Simulation summary

CdSn4SeTe4 (I4mm)
functional: DFT-PBEsol
lowest optical phonon frequency at Γ (imaginary shown as negative): -41.27 cm⁻¹

orpiment (As2S3) (P21/c)
functional: r2SCAN+D3(BJ)
lowest optical phonon frequency at Γ (imaginary shown as negative): 25.32 cm⁻¹

LuInOSe2 (P4/nmm)
functional: AM05
atomic volume: 20.4 A^3/atom

Rb2Li2MgZnSe4 (C222)
functional: SCAN+rVV10
formation energy: -1.36 eV/atom

Mn3PtN antiperovskite
functional: DFT-r2SCAN
remark: not the ground state
lowest optical phonon frequency at Γ (imaginary shown as negative): 133.7 cm⁻¹

InScAl3N5 (R3m), on the lattice of InGaAl3N5
functional: PBE0
calculated direct band gap: 3.505 eV

Cs4Au2SbAs (Amm2)
functional: PET-OMat-S (machine-learned potential)
atomic volume: 41.4 A^3/atom

Ti2ZrNi (P4/mmm)
functional: rVV10
calculated bandgap: 0.00 eV

TiNiGa (P-62m)
functional: DFT-HSE06
atomic volume: 13.6 A^3/atom
experiment: volume = 14.08 Å³/atom (diffraction)

S (C2221), +1.5% biaxial strain in (001), no Poisson relaxation
functional: DD-RSH-CAM
remark: doubtful: the k-points may have missed a band edge, or a crossing of bands
calculated bandgap: 3.69 eV
experiment: unstrained S (orthorhombic, Fddd): band gap = 2.6 eV

HfGaAs (P4/nmm)
functional: DFT (LDA)
formation energy: -0.65 eV/atom

BaPdAu2 (R-3m)
functional: r2SCAN+SOC
atomic volume: 25.5 A^3/atom

TaMoCo2 (Cmmm)
functional: LAK
average DOS within approximately ±0.2 eV of the Fermi level: 0.890 states/eV per atom
average vF: 4.080 10⁵ m/s

WNi2 (Immm)
functional: HISS
B0: 297 GPa

Mg2Pt6B (Fm-3m)
functional: DFT-PBEsol
atomic volume: 14.5 A^3/atom

ordered Hg0.2Mg0.8S (I-4m2)
functional: DFT-PBEsol
second-order elastic constant C13: 51.73 GPa
second-order elastic constant C33: 66.80 GPa
second-order elastic constant C44: 26.45 GPa
ν_VRH: 0.364
polycrystalline longitudinal sound velocity: 4.966 km/s
transverse elastic wave velocity in the polycrystal: 2.299 km/s